With HSE06@PBE, we obtain for MgNaSb (space group P4/nmm) (+1% uniaxial deformation along [110]) a computed E_g^dir of 1.743 eV.
Calculations on AlB₃N₄ (space group Cm) with DFT-LDA (remark: doubtful: it includes the strain energy of another functional's geometry) yield a ΔH_f of -1.34 eV/atom.
With optB86b-vdW, we obtain for Cu₃Au (space group I4/mmm) a computed band gap of 0.00 eV. In the lab, Cu3Au (Fm-3m) shows a band gap of 0 eV (a metal, no gap).
With SevenNet-0 (machine-learned potential), we obtain for ZrHf₃O₈ (space group Cmmm) a volume of 11.0 Å3/atom.
With hybrid DFT (HSE06), we obtain for alpha-manganese(II) sulfate a net spin moment of 0.83 μB per atom.
With DFT (r2SCAN), we obtain for Sn₆S₅ (space group C2/m) (+1.6% uniaxial deformation along [001]) a maximum first-shell S–neighbour separation r_max of 3.360 Å and an avg. transverse strain ε_T of -0.681 %.
Calculations on LaAu2InO4 (space group C2/m) with GW (G0W0@r2SCAN) yield a computed E_g^dir of 2.787 eV.
With DFT-LDA, we obtain for Al₄CdSb₄Se (space group R3m) (-1.2% uniaxial deformation along [11-20]) a harmonic average of the effective mass of holes over crystal directions of 0.182 m_0.
With DFT (r2SCAN), we obtain for Ga₃B₃As₄Bi₂ (space group P3m1) (at the lattice parameters of Ga₃B₃As₄Sb₂) a mean nearest-neighbor separation of 2.243 Å and a d_avg (Bi site to first-shell neighbours) of 2.347 Å.
Calculations on TlBiF6 (space group R-3) with PBEsol+SOC yield an effective mass of electrons of 1.54 m_0.
Calculations on CrPt6Bi (space group P4/mmm) with MACE-MPA-0 (machine-learned potential) yield a volume of 16.6 Å3/atom.
With BLYP, we obtain for CdHg₂La (space group Fm-3m) (at the lattice parameters of LaHg₂Tl) (remark: doubtful) a density of states within about 0.2 eV of the Fermi energy of 0.626 states/eV per atom and an average v_F of 6.354 10⁵ m/s.
Calculations on ZnAgSbO₄ (space group I-4) with SevenNet-0 (machine-learned potential) yield a volume of 17.1 Å3/atom.
Calculations on AlIr₂Mn₂Ti₂Ge (space group P-4m2) with DFT (PBEsol) yield a ΔH_f of -0.65 eV/atom.
Calculations on LiMnIrO6 (space group P-31c) with PET-OMat-S (machine-learned potential) yield a transverse sound velocity v_t of the polycrystalline aggregate of 2.309 km/s and a Debye temperature (elastic) of 341.9 K.
With DFT (r2SCAN), we obtain for ZrSiC₂ (space group P3m1) (biaxial ε_∥ = -0.75%, (0001) plane) a lattice constant a of 3.330 Å, a cell parameter along the c axis of 27.59 Å, a mass per unit volume of 4.491 g/cm³, a mean nearest-neighbor separation of 1.962 Å, a shortest Si–neighbor distance in the first coordination shell of 1.847 Å and a maximum first-shell Si–neighbour separation r_max of 2.004 Å.
With MACE-MPA-0 (machine-learned potential), we obtain for PtCo (space group P4/nmm) a volume of 13.5 Å3/atom. As measured, PtCo (P4/mmm) has a volume of 13.34 Å³/atom (diffraction).
Calculations on Nb5B6 (space group Cmmm) (-1.6% biaxial strain in the (100) plane) with mBEEF yield a density of states within about 0.4 eV of the Fermi energy of 0.259 states/eV per atom.
With DFT (PBEsol), we obtain for CuCoBa₂N₂ (space group Pmmm) a density of states within about 0.4 eV of the Fermi energy of 0.581 states/eV per atom and a largest local spin magnetic moment μ_spin of 0.804 Bohr magnetons.
With DFT (r2SCAN), we obtain for HfZr2Rh3 (space group Immm) (-1% biaxial strain in the (001) plane) a maximum first-shell Hf–neighbour separation r_max of 2.705 Å and an out-of-plane strain ε_⊥ for the (001) orientation of 0.988 %.
Calculations on manganese trifluoride (space group C2/c) (collinear uudd ordering) with r2SCAN-L yield a largest local spin magnetic moment μ_spin of 3.647 Bohr magnetons and an E − E(FM start) of 79.51 meV per Mn atom. As measured, MnF3 (monoclinic, C2/c) has an ordered moment of 4 μB (for Mn, 4.2 K).
With r2SCAN+D4, we obtain for CH7N7O4 (space group Pc) (+3.6% biaxial strain in the (001) plane) a volume of 9.3 Å3/atom. When unstrained CH7N7O4 (Pc) is measured, the volume is 9.59 Å³/atom (293 K, diffraction).
With DFT (PBEsol), we obtain for PbTiSn₂O₆ (space group P4mm) a volume of 13.5 Å3/atom.
With optB86b-vdW, we obtain for Hf3FeRh2 (space group P4/mmm) a ΔH_f of -0.70 eV/atom.